First-principles data

Formula; Symmetry; Method; Volume [A^3/atom]; experimental value
Ba1 Cu1 La1 Te3; #63; DFT (PBE); 34.0; Ba1 Cu1 La1 Te3 (Pnma): volume 32.60 Å³/atom (diffraction)
Li5SeS2; P3m1; DFT (r2SCAN); 16.8; -
magnesium aluminum hydride; #164; vdW-DF-cx; 12.5; -
Ca1 Se2 Sn1; #123; r2SCAN+rVV10; 26.4; -
Cl2 Re1; #166; DFT (r2SCAN); 17.8; -
Ag1 In2 Li1 S4; #82; r2SCANh; 23.6; -
Cs2NaCrI6; P-3m1; DFT (r2SCAN); 43.6; -
lead(II) iodide; #159; DFT (PBE); 47.6; PbI2 (R-3m): volume 41.84 Å³/atom (diffraction)